crystal & symmetry & system & method & remark & result & experimental value \\
\hline
FeSi-type OsSi & P2$_{1}$3 & - & SevenNet-l3i5 (machine-learned potential) & - & G$_{VRH}$ 61.97 GPa; E$_{Hill}$ 162.7 GPa; elastic stiffness c11 185.9 GPa; elastic stiffness c12 124.5 GPa; elastic stiffness c44 98.80 GPa; ν (Hill average) 0.313 & - \\
c-BN & - & -2.4% biaxial strain in (001), no Poisson relaxation & revPBE+D3(BJ) & - & ε$_{∞}$ (isotropic average) 4.579 & unstrained BN (F-43m): electronic permittivity = 4.5 \\
BaSrZrTiO$_{6}$ & Pmm2 & - & PW91 & doubtful & reciprocal of the direction-averaged inverse hole effective mass 1.255 m0 & - \\
Co2CuAl & P-6m2 & - & PBE & - & electronic density of states near the Fermi level (within about 0.2 eV) 1.169 states/eV per atom; mean Fermi speed 2.031 10⁵ m/s; spin polarisation in the vicinity of the Fermi level -54.18 %; maximum site-projected spin moment 1.155 μ_B; direction-averaged Drude plasma frequency 4.551 eV; in-plane Drude plasma frequency 4.555 eV & - \\
Cr2AlAs & P21 & - & PET-OMat-S (machine-learned potential) & - & mean atomic volume 13.9 Å^3/atom & - \\
WMoSe2Te2 & P3m1 & +3% biaxial strain in the (0001) plane & GW (G0W0@PBE) & - & calculated band gap E$_{g}$ 0.72 eV & - \\
intermetallic Ti$_{2}$Mo$_{3}$Ni & P3m1 & pressurized to 2.5 GPa & PBEsol & - & electronic density of states near the Fermi level (within about 0.2 eV) 1.146 states/eV per atom & - \\
tantalum niobium phosphide (TaNbP$_{2}$) & P$\bar{6}$m2 & - & PBEsol+SOC & - & electronic density of states near the Fermi level (within about 0.2 eV) 0.187 states/eV per atom & - \\
Ga2AlAs3 & I-4m2 & - & LDA & - & G$_{VRH}$ 43.24 GPa; E$_{Hill}$ 108.4 GPa; elastic stiffness c11 139.1 GPa; elastic stiffness c12 27.32 GPa; elastic stiffness c13 53.18 GPa & - \\
La$_{2}$BiF$_{2}$Cl & P4mm & - & r2SCAN & - & ΔE$_{f}$ -2.92 eV per atom & - \\
niobium oxide (Nb$_{2}$O$_{5}$) & Cm & - & r2SCAN & doubtful & average distance from each atom to its closest neighbor 1.916 Å & - \\
intermetallic La$_{3}$Sn & Pm$\bar{3}$m & - & LDA & doubtful & mean Fermi speed 3.197 10⁵ m/s & - \\
Mg$_{2}$AsH & P4/mmm & - & PW91 & - & elastic stiffness c33 153.9 GPa; elastic stiffness c44 24.26 GPa; ν (Hill average) 0.232; longitudinal wave velocity of the polycrystalline aggregate 5.951 km s⁻¹; polycrystalline transverse sound velocity 3.514 km s⁻¹; θ$_{D}$ from elastic constants 455.7 K & - \\
BaMgF$_{2}$Cl$_{2}$ & Cm & - & r2SCAN & - & mean atomic volume 21.2 Å^3/atom & - \\
chalcostibite-type CuSbSe$_{2}$ & - & +3% biaxial strain in (001), no Poisson relaxation & r2SCAN & - & electron effective mass m* 0.34 m0 & - \\
Nb$_{4}$As$_{3}$P & C2 & -1.6% (010) biaxial strain & r2SCAN & - & E(ε) − E(0) 9.866 meV per atom; mean biaxial stress (tension positive) -5.665 GPa & - \\
manganese sulfide (MnS$_{2}$) & Pnma & - & PBEsol & - & calculated band gap E$_{g}$ 0.00 eV & MnS2 (Pa-3): band gap = 2.0 eV (approximate value quoted from Zhou et al.) \\
hafnium niobium nitride (HfNbN$_{2}$) & C2/m & - & r2SCAN & - & mean atomic volume 11.1 Å^3/atom & - \\
iron bismuth chloride (FeBiCl) & Pmn2$_{1}$ & - & PBEsol & - & magnetization M 0.89 μ_B/atom & - \\
bismuthinite (Bi2S3) & Pnma & -1.2% biaxial strain in the (001) plane & r²SCAN+D3(BJ) & - & mean atomic volume 24.6 Å^3/atom & unstrained Bi2S3 (Pnma): volume = 25.11 Å³/atom (diffraction) \\
SiSn & Cm & - & PBE & - & mean atomic volume 27.7 Å^3/atom & - \\
yttrium gallium nitride (YGa$_{4}$N$_{5}$) & Immm & - & MACE-MPA-0+D3(BJ) (machine-learned potential) & - & mean atomic volume 10.6 Å^3/atom & - \\
intermetallic Fe$_{6}$PdNi & P4/mmm & -4.5% (001) biaxial strain & PET-OMat-S (machine-learned potential) & - & mean atomic volume 12.2 Å^3/atom & - \\
copper indium aluminum oxide (Cu$_{2}$InAlO$_{4}$) & Imm2 & -3% biaxial strain in (100), no Poisson relaxation & SevenNet-l3i5+D3(BJ) (machine-learned potential) & - & E(ε) − E(0) 33.32 meV per atom; mean biaxial stress (tension positive) -16.14 GPa & - \\
Sc5InN6 & C2/m & -1% biaxial strain in the (100) plane & PBEsol & - & mean atomic volume 11.2 Å^3/atom & - \\
vanadium hafnium carbide (V$_{4}$Hf$_{2}$C$_{5}$) & R$\bar{3}$m & - & PET-OMat-S (machine-learned potential) & - & ΔE$_{f}$ -0.57 eV per atom & - \\
cubic K$_{3}$Sb & - & pressurized to 1.5 GPa & HSEsol & doubtful: the step to a band edge, which was taken from another method's bands, may not hold here & calculated band gap E$_{g}$ 1.88 eV & K3Sb (cubic, Fm-3m): band gap = 1.4 eV (p-type) \\
calcium telluride (CaTe$_{3}$) & P4/mmm & - & PBE+D3(BJ) & - & mean Fermi speed 15.46 10⁵ m/s & - \\
MgGeSi2P4 & I-4 & - & PBE & - & electronic density of states near the Fermi level (within about 0.2 eV) 0.204 states/eV per atom & - \\
niobium tungsten silicide (NbWSi$_{4}$) & Amm2 & - & PBE & - & mean atomic volume 14.5 Å^3/atom & - \\
ruthenium nickel silicide (RuNiSi$_{4}$) & R$\bar{3}$m & - & PBEsol & - & mean atomic volume 13.9 Å^3/atom & - \\
elpasolite K$_{2}$NaAlF$_{6}$ & - & -2% (111) biaxial strain & PBEsol & - & electron effective mass m* 0.53 m0 & - \\